{"compound": "Si2CGe", "space_group": "R3m", "method": "DFT (LDA)", "density of states within about 0.4 eV of the Fermi level [states/eV per atom]": 0.206}
{"compound": "YNbN2S", "space_group": "P-6m2", "method": "DFT-PBEsol", "elastic constant C44 [GPa]": 77.27}
{"compound": "Sn3S2Se3Te", "system": "As-on-Se substitution (site 2 of 3) in a sheet, 1 in 9", "method": "DFT-PBE", "lattice constant a [Å]": 3.815, "height between the outermost atoms [Å]": 3.594, "mean distance from the doped site to its 3 nearest neighbours [Å]": 2.700, "change in area per atom [%]": -0.814}
{"compound": "Pt3Rh5", "space_group": "I4/mmm", "method": "DFT-PBEsol", "formation energy [eV/atom]": -0.01}
{"compound": "zirconium cobalt hydride (ZrCoH3)", "space_group": "Cmcm", "system": "(100) face, 3.5 Å film", "method": "MACE-MPA-0 (machine-learned potential)", "surface energy [J/m2]": 1.49}
{"compound": "ordered InP0.5Sb0.5", "space_group": "R-3m", "system": "(11-20) face, 8.0 Å film", "method": "DFT (r2SCAN)", "remark": "doubtful: it includes the strain energy of another functional's geometry", "surface energy [J/m2]": 0.55}
{"compound": "Ag3AsS3", "space_group": "R3c", "measured": "formation enthalpy -111.3 kJ/mol (powder, 298 K, high-temperature reaction calorimetry)", "method": "SCAN", "remark": "doubtful: it includes the strain energy of another functional's geometry", "formation energy [eV/atom]": -0.16}
{"compound": "chalcopyrite AgInSe2", "space_group": "I-42d", "system": "(110) face, 8.6 Å film", "measured": "bulk AgInSe2 (chalcopyrite, I-42d): band gap 1.24 eV (300 K)", "method": "PBEsol+D3(BJ)-ATM", "calculated smallest direct gap [eV]": 1.088}